Calculated properties

vdW-DF2, Reuss's bound, as under hydrostatic pressure run on HT-lithium cobaltate finished: bulk modulus = 131 GPa [measured: bulk modulus 149 GPa (powder, high-pressure X-ray diffraction)]
SCAN, Reuss's bound, as under hydrostatic pressure run on Ca(OH)2 in P-3m1 finished: bulk modulus = 43 GPa [measured: bulk modulus 31.6 GPa (single crystal, Brillouin scattering)]